Computed values

Within r2SCAN, ordered In0.8Ga0.2N in I-4 is found to have an average volume per atom of 14.7 Å3/atom.

V2Al in I4/mmm was studied in r2SCAN, where its electronic density of states near the Fermi level (within about 0.2 eV) equals 0.824 states/eV per atom, its mean carrier speed at the Fermi energy equals 2.993 10⁵ m/s, its polarization-averaged intraband plasma energy equals 4.134 eV, its intraband plasma frequency ωp (E ∥ ab) equals 4.828 eV, its bare c-axis plasma frequency ωp,c equals 2.159 eV and its (ρλ)_avg over directions equals 10.61 10⁻¹⁶ Ω m².

Within HSE06, pyrite-type ZnO2 (+0.5% biaxial strain in the (110) plane) is found to have a computed band-gap energy of 4.42 eV. In experiments on ZnO2 (Pa-3), the band gap is 4.6 eV (nanostructure, optical absorption).

NaGaSnO4 in I-4 was studied in MACE-MPA-0 (machine-learned potential), where its average volume per atom equals 16.7 Å3/atom.

Within TPSS, MgHgS2 in Pmn21 is found to have an average volume per atom of 22.8 Å3/atom.

Within revTPSS, HfGeO4 in I-4m2 is found to have a mh* (harmonic average over directions) of 3.465 m_e.

TaNbV3 in Cm (at 3 GPa) was studied in optB86b-vdW, where its electronic density of states near the Fermi level (within about 0.2 eV) equals 1.522 states/eV per atom.

Within HSE06, Nb4TaMo3 in P4/mmm (remark: doubtful: it includes the strain energy of another functional's geometry) is found to have a formation energy per atom of -0.11 eV per atom.

InGaTlSb3 in Cc was studied in PET-MAD-S 1.6 (machine-learned potential), where its average volume per atom equals 33.6 Å3/atom.

VFeF6 in R-3 (-1% biaxial strain in the (0001) plane) was studied in HSE12, where its largest single-site spin moment (m_max) equals 4.322 μ_B, its strain energy Es equals 0.261 meV per atom and its mean biaxial stress (tension positive) equals -0.315 GPa.

Within r2SCAN+D3(BJ)-ATM, Ba2CuO2F in R-3m (+2% biaxial strain in the (0001) plane, other dimensions held) is found to have a minimum optical phonon frequency ω_min at the Γ point (imaginary modes negative) of 48.31 cm⁻¹, a one-third of the trace of the high-frequency dielectric tensor of 3.445, a n∞ (orientational average) of 1.856 and a Δn (ne − no) of -0.130.

CaDyIr2Al in C2 was studied in MACE-MPA-0 (machine-learned potential), where its frequency of the highest optical mode at Γ in the computed cell equals 335.7 cm⁻¹.

Within BLYP, BeHgCdSe3 in Imm2 is found to have a computed band-gap energy of 0.23 eV.

Within HSE06+D3(BJ), Te2Se in P6_3mc (at 6 GPa) is found to have an average volume per atom of 25.0 Å3/atom.

B4PAs2Sb in R3m was studied in MS0, where its average volume per atom equals 14.3 Å3/atom.

Within LDA+SOC, CoRuPd4Al6 in I4/mmm (remark: doubtful: it includes the strain energy of another functional's geometry) is found to have an energy relative to the composition-weighted average of CoPd2Al3 and RuPd2Al3 in their P4/mmm forms of 2.951 meV per atom.

SrRhZn in P4/nmm was studied in r2SCAN+rVV10, where its electronic density of states near the Fermi level (within about 0.2 eV) equals 0.481 states/eV per atom.

Nb4Cr in I4/m was studied in PET-OMat-S (machine-learned potential), where its elastic constant C11 equals 208.5 GPa, its elastic constant C12 equals 184.9 GPa, its elastic constant C13 equals 145.1 GPa, its elastic constant C33 equals 262.0 GPa and its elastic constant C44 equals -6.53 GPa.

Pb6SSe5 in C2/m was studied in LDA (remark: doubtful), where its mh* (harmonic average over directions) equals 0.109 m_e.

Within rVV10, AgN2Te in P-1 is found to have an effective mass of electrons of 0.81 m_e.

CaCu2InS4 in I-42m was studied in PET-MAD-S 1.6 (machine-learned potential), where its formation energy per atom equals -0.93 eV per atom.

Within r2SCAN, Ta3Mo2 in R-3m is found to have an average volume per atom of 16.9 Å3/atom.

Within r2SCAN, Lu2Si2O7 in Fd-3m is found to have an average volume per atom of 9.8 Å3/atom. As measured, Lu2Si2O7 (C2/m) has a volume of 12.51 Å³/atom (293 K, diffraction).

Within MACE-MPA-0 (machine-learned potential), Si4GeSn3 in Pmm2 (+1.6% biaxial strain in the (010) plane) is found to have a strain energy Es of 3.862 meV per atom and a mean biaxial stress (tension positive) of 1.466 GPa.